First-principles data

ordered CaSn0.5Ge0.5 (No. 38) by DFT (r2SCAN) -> unscreened plasma frequency 2.88 eV, r.m.s. Fermi speed 4.84 ×10⁵ m/s, bulk resistivity × electron mean free path 31.1 ×10⁻¹⁶ Ω m², lowest free-carrier plasma energy 2.23 eV, highest plasma frequency ωp in any direction 3.16 eV, ρλ product along the best axis 24.8 ×10⁻¹⁶ Ω m²
FeHfSi2Zr (No. 12) by DFT (r2SCAN) -> unscreened plasma frequency 1.96 eV, r.m.s. Fermi speed 2.25 ×10⁵ m/s, bulk resistivity × electron mean free path 31.4 ×10⁻¹⁶ Ω m², lowest free-carrier plasma energy 1.70 eV, highest plasma frequency ωp in any direction 2.23 eV, ρλ product along the best axis 26.0 ×10⁻¹⁶ Ω m²
TaSe2 (tantalum(IV) selenide) (No. 2) by r²SCAN+rVV10 -> unscreened plasma frequency 2.41 eV, r.m.s. Fermi speed 4.23 ×10⁵ m/s, bulk resistivity × electron mean free path 37.8 ×10⁻¹⁶ Ω m², lowest free-carrier plasma energy 1.25 eV, highest plasma frequency ωp in any direction 3.72 eV, ρλ product along the best axis 16.4 ×10⁻¹⁶ Ω m²; vs measured: TaSe2 (P63/mmc): plasma energy 0.746 eV (single crystal, along c, polarised reflectivity)
La2Mg3Sn2 (C2/m) by DFT (r2SCAN) -> unscreened plasma frequency 2.69 eV, r.m.s. Fermi speed 3.37 ×10⁵ m/s, bulk resistivity × electron mean free path 25.0 ×10⁻¹⁶ Ω m², lowest free-carrier plasma energy 2.24 eV, highest plasma frequency ωp in any direction 3.12 eV, ρλ product along the best axis 18.9 ×10⁻¹⁶ Ω m²
Mg2RhB6 (Pbam) by DFT (r2SCAN) -> unscreened plasma frequency 1.24 eV, r.m.s. Fermi speed 2.85 ×10⁵ m/s, bulk resistivity × electron mean free path 94.8 ×10⁻¹⁶ Ω m², lowest free-carrier plasma energy 1.05 eV, highest plasma frequency ωp in any direction 1.34 eV, ρλ product along the best axis 81.1 ×10⁻¹⁶ Ω m²
Al9Pd4Sc11 (No. 65) by DFT (r2SCAN) -> unscreened plasma frequency 2.67 eV, r.m.s. Fermi speed 3.25 ×10⁵ m/s, bulk resistivity × electron mean free path 25.8 ×10⁻¹⁶ Ω m², lowest free-carrier plasma energy 1.50 eV, highest plasma frequency ωp in any direction 3.89 eV, ρλ product along the best axis 14.3 ×10⁻¹⁶ Ω m²
NaNiS3U (No. 63) by DFT (r2SCAN) -> unscreened plasma frequency 1.49 eV, r.m.s. Fermi speed 2.52 ×10⁵ m/s, bulk resistivity × electron mean free path 56.8 ×10⁻¹⁶ Ω m², lowest free-carrier plasma energy 0.36 eV, highest plasma frequency ωp in any direction 2.41 eV, ρλ product along the best axis 21.9 ×10⁻¹⁶ Ω m²
GaSc2Zn3 (No. 69) by DFT (r2SCAN) -> unscreened plasma frequency 4.22 eV, r.m.s. Fermi speed 4.82 ×10⁵ m/s, bulk resistivity × electron mean free path 14.2 ×10⁻¹⁶ Ω m², lowest free-carrier plasma energy 3.80 eV, highest plasma frequency ωp in any direction 4.72 eV, ρλ product along the best axis 11.4 ×10⁻¹⁶ Ω m²
Pu2Rh3Si (No. 166) by DFT (r2SCAN) -> unscreened plasma frequency 2.90 eV, r.m.s. Fermi speed 2.75 ×10⁵ m/s, bulk resistivity × electron mean free path 17.7 ×10⁻¹⁶ Ω m², lowest free-carrier plasma energy 2.56 eV, highest plasma frequency ωp in any direction 3.49 eV, ρλ product along the best axis 12.9 ×10⁻¹⁶ Ω m²
Ir5RhW2 (No. 38) by DFT (r2SCAN) -> unscreened plasma frequency 4.66 eV, r.m.s. Fermi speed 4.71 ×10⁵ m/s, bulk resistivity × electron mean free path 11.4 ×10⁻¹⁶ Ω m², lowest free-carrier plasma energy 4.49 eV, highest plasma frequency ωp in any direction 4.78 eV, ρλ product along the best axis 10.8 ×10⁻¹⁶ Ω m²
IrPtZn6 (No. 69) by DFT (r2SCAN) -> unscreened plasma frequency 6.18 eV, r.m.s. Fermi speed 8.07 ×10⁵ m/s, bulk resistivity × electron mean free path 10.9 ×10⁻¹⁶ Ω m², lowest free-carrier plasma energy 5.15 eV, highest plasma frequency ωp in any direction 6.82 eV, ρλ product along the best axis 9.19 ×10⁻¹⁶ Ω m²
Ca2Ga3Pd4Si (No. 115) by DFT (r2SCAN) -> unscreened plasma frequency 4.56 eV, r.m.s. Fermi speed 5.28 ×10⁵ m/s, bulk resistivity × electron mean free path 13.6 ×10⁻¹⁶ Ω m², lowest free-carrier plasma energy 3.82 eV, highest plasma frequency ωp in any direction 4.89 eV, ρλ product along the best axis 11.1 ×10⁻¹⁶ Ω m²